At the RPBE level, W<sub>2</sub>Ru<sub>3</sub> [#139] shows an average DOS within approximately ±0.2 eV of the Fermi level of 0.892 states/eV per atom.
At the GGA-PBEsol level, Ge<sub>3</sub>Si<sub>5</sub> [#38] (+4.5% (001) biaxial strain, out-of-plane dimension fixed) shows an E(ε) − E(0) of 46.66 meV/atom and an average in-plane stress (σ<sub>xx</sub> + σ<sub>yy</sub>)/2 (tensile > 0) of 7.278 GPa.
At the DFT-LDA level, TiTaSi4 [P21/m] shows a lattice parameter along the a axis of 6.992 Å, a lattice parameter b of 3.557 Å, a cell parameter along the c axis of 7.019 Å, a crystallographic density D<sub>x</sub> of 6.704 g/cm^3, a mean nearest-neighbor separation of 2.485 Å and a cell angle beta (conventional cell) of 104.5 deg.
According to GGA-PBE, α-Sn [Fd-3m] has an average DOS within approximately ±0.2 eV of the Fermi level of 0.086 states/eV per atom, a Hill-averaged shear modulus G<sub>H</sub> of 20.28 GPa, a modulus of elasticity (Hill average) of 51.16 GPa, a C11 of 54.87 GPa, a C12 of 26.20 GPa and a C44 of 25.59 GPa. Experimentally, it has a C11 of 69 GPa (cubic, single crystal), a C12 of 29 GPa (diamond) and a C44 of 36.2 GPa (inelastic neutron scattering). Experimentally, Sn (I41/amd) has a shear modulus of 17.2 GPa and a Young's modulus of 49.9 GPa (cast).
At the r2SCAN+D3(BJ) level, ScB<sub>7</sub>N<sub>8</sub> [#44] shows a crystallographic density D<sub>x</sub> of 2.494 g/cm^3, a mean nearest-neighbor separation of 1.493 Å, a lattice parameter along the a axis of 2.598 Å, a lattice parameter b of 25.57 Å, a cell parameter along the c axis of 4.665 Å and an average distance from the Sc site to its 3 nearest neighbors of 1.738 Å.
According to GGA-PBE, GaAlP2 [P-4m2] has an ε<sub>s</sub> of 11.6.
According to GGA-PBE, EuSrO2 [P2/m] (+3.6% uniaxial strain along [001]) has a cell volume per atom of 17.2 Å^3/atom.
According to SevenNet-0 (machine-learned potential), HgBe3S2Se2 [P3m1] has a formation enthalpy of -0.62 eV atom⁻¹.
According to PET-OMat-S (machine-learned potential), Mn<sub>4</sub>Ir<sub>3</sub>RhSi<sub>4</sub> [#6] (-1.6% uniaxial strain parallel to [010]) has an E(ε) − E(0) of 2.130 meV/atom and a σ<sub>uniaxial</sub> (tensile > 0) of -2.945 GPa.
According to GGA-PBEsol, β-trisilicon tetranitride (-1.5% uniaxial strain parallel to [0001]) (remark: doubtful) has an effective mass of electrons of 0.69 m0. In experiments on Si3N4 (amorphous), the electron mass is 0.5 m_e (film, approximate value).
According to optB88-vdW, strontium disilicide [#139] has an average DOS within approximately ±0.2 eV of the Fermi level of 0.444 states/eV per atom, an average band velocity magnitude at E<sub>F</sub> of 5.034 10⁵ m/s, a C11 of 48.39 GPa, a C12 of 19.70 GPa, a C13 of -2.02 GPa and a C33 of 123.5 GPa.
At the rev-vdW-DF2 level, WMoSeTe<sub>2</sub>S [#156] (+1.5% (0001) biaxial strain, out-of-plane dimension fixed) shows an effective mass of electrons of 0.83 m0.
According to GGA-PBE, PtCuAl<sub>4</sub> [#97] has an average DOS within approximately ±0.2 eV of the Fermi level of 0.386 states/eV per atom.
According to GGA-PBEsol, CrTi<sub>6</sub>C<sub>4</sub>Al [#187] has a net spin moment of 0.18 μB/atom.
At the revPBE level, Hf2SnSe6 [Immm] shows an average DOS within approximately ±0.2 eV of the Fermi level of 0.420 states/eV per atom.
According to SCAN, rock-salt scandium(III) nitride (-2.25% equibiaxial strain in (001)) has an E(ε) − E(0) of 22.15 meV/atom and an average in-plane stress (σ<sub>xx</sub> + σ<sub>yy</sub>)/2 (tensile > 0) of -13.77 GPa.
According to SevenNet-l3i5 (machine-learned potential), TaMo5 [P2/m] (+1.5% uniaxial strain along [010]) has a cell volume per atom of 16.3 Å^3/atom.
According to DFT-LDA, Ga3Al2InN6 [P31m] has an orientationally averaged effective hole mass (harmonic average) of 0.513 m0.
At the MACE-MPA-0 (machine-learned potential) level, B1 rubidium chloride shows a formation enthalpy of -2.05 eV atom⁻¹. When it is measured, the formation enthalpy is -430.5 kJ/mol (298 K).
According to GGA-PBEsol, spinel cadmium indium oxide has an effective mass of electrons of 0.16 m0.
At the DFT-LDA level, Pb2FeSnO6 [P4/mmm] shows a net spin moment of 0.35 μB/atom.
According to HSE06 hybrid DFT, β-ruthenium tetraphosphide [#2] has a calculated direct band gap of 2.161 eV. When RuP4 (P-1) is measured, the band gap is 0.64 eV (h, triclinic, powder, 400 to 550 K, thermal gap, twice the resistivity activation energy, resistivity vs temperature).
According to GFN1-xTB (tight binding), CoNi<sub>7</sub>Si<sub>4</sub> [#164] (external pressure of 20 GPa) has a cell volume per atom of 10.3 Å^3/atom.
At the PBE+D2 level, Mo<sub>2</sub>Se<sub>3</sub>Te [#156] shows an effective mass of electrons of 0.52 m0.